L12 AuPd3 in Pm-3m | r2SCAN meta-GGA (remark: without LO-TO splitting) | top optical phonon 201 cm⁻¹
CdCO3 in R-3c, No. 167, at the lattice parameters of ZnCO3 | DFT (PBE) (remark: without LO-TO splitting) | top optical phonon 1516 cm⁻¹ [expt.: unstrained CdCO3 (R-3c): highest zone-centre phonon 1393 cm⁻¹ (powder, Raman at ambient conditions)]
SiGe in P-6m2, No. 187, under biaxial strain of -1.5% in the (10-10) plane | GFN1-xTB (tight binding) (remark: without LO-TO splitting) | top optical phonon 401 cm⁻¹ [expt.: Si0.5Ge0.5 (diamond-type random alloy, Fd-3m): highest zone-centre phonon 490 cm⁻¹ (film, 300 K, Raman scattering)]
SiC in R3m, No. 160 | DFT (PBEsol) (remark: without LO-TO splitting) | top optical phonon 1088 cm⁻¹ [expt.: SiC (3-layer polytype, F-43m): highest zone-centre phonon 795 cm⁻¹ (Raman)]
NbP in P-6m2, No. 187, at the lattice parameters of MoP | PET-OMAD-S (machine-learned potential) (remark: without LO-TO splitting) | top optical phonon 455 cm⁻¹ [expt.: unstrained NbP (non-centrosymmetric body-centred tetragonal (NbAs type), I41md): highest zone-centre phonon 389.2 cm⁻¹ (single crystal, 300 K, polarized micro-Raman)]
VMoN2 in R-3m, No. 166 | PET-OMat-S (machine-learned potential) (remark: without LO-TO splitting) | top optical phonon 576 cm⁻¹
Ba3Zr2Te7 in I4/mmm, No. 139 | DFT (PBE) (remark: without LO-TO splitting) | top optical phonon 185 cm⁻¹
Al2SbAs in P-4m2, No. 115 | PET-OMat-S (machine-learned potential) (remark: without LO-TO splitting) | top optical phonon 349 cm⁻¹
Fe4Ni in I4/mmm, No. 139 | MEAM (force field) (remark: without LO-TO splitting) | top optical phonon 276 cm⁻¹
zinc-blende GaSb in F-43m, No. 216 | DFT (PBE) (remark: without LO-TO splitting) | top optical phonon 211 cm⁻¹ [expt.: highest zone-centre phonon 226 cm⁻¹ (by Raman scattering, on a bulk sample)]
Cd2SSe in P-4m2, No. 115 | r2SCAN meta-GGA (remark: without LO-TO splitting) | top optical phonon 250 cm⁻¹
In2GaAlS6 in P-6m2 | DFT (PBE) (remark: without LO-TO splitting) | top optical phonon 418 cm⁻¹
ScCu2InO4 in C2/m, No. 12 | MACE-MPA-0 (machine-learned potential) (remark: without LO-TO splitting) | top optical phonon 635 cm⁻¹
rock-salt YP | r2SCAN meta-GGA (remark: without LO-TO splitting) | top optical phonon 237 cm⁻¹
L10 PtZn, under biaxial strain of +0.5% in the (001) plane | DFT (PBE) (remark: without LO-TO splitting) | top optical phonon 191 cm⁻¹
Al5BP6 in Cm, No. 8 | GFN1-xTB (tight binding) (remark: without LO-TO splitting) | top optical phonon 478 cm⁻¹
rock-salt TiC in Fm-3m | r2SCAN meta-GGA (remark: without LO-TO splitting) | top optical phonon 508 cm⁻¹
WMo3S8 in Imm2, No. 44 | PET-OMat-S+D3(BJ) (machine-learned potential) (remark: without LO-TO splitting) | top optical phonon 461 cm⁻¹
GeSi7C8 in P3m1, No. 156 | GFN1-xTB (tight binding) (remark: without LO-TO splitting) | top optical phonon 778 cm⁻¹
H2CdO2 in P-3m1, No. 164, ε_[0001] = -1.5%, uniaxial | PBE+D3(BJ) (remark: without LO-TO splitting) | top optical phonon 3683 cm⁻¹ [expt.: unstrained H2CdO2 (P-3m1): highest zone-centre phonon 3607 cm⁻¹ (powder, infrared absorption)]
Ge in Ia-3, No. 206, P = 4 GPa | DFT (PBEsol) (remark: without LO-TO splitting) | top optical phonon 280 cm⁻¹ [expt.: Ge (diamond, Fd-3m) at ambient pressure: highest zone-centre phonon 300.7 cm⁻¹ (single crystal, 298 K, Raman scattering)]
ZrSnS4 in P2/m, +2% uniaxial strain along [001], other dimensions held | PET-OMAD-S+D3(BJ) (machine-learned potential) (remark: without LO-TO splitting) | top optical phonon 332 cm⁻¹
SnPtS4 in P2/m, No. 10, under biaxial strain of -0.5% in the (100) plane | PET-OMat-S+D3(BJ) (machine-learned potential) (remark: without LO-TO splitting) | top optical phonon 337 cm⁻¹
Ir2TlGe2 in P-3m1 | DFT (PBEsol) (remark: without LO-TO splitting) | top optical phonon 281 cm⁻¹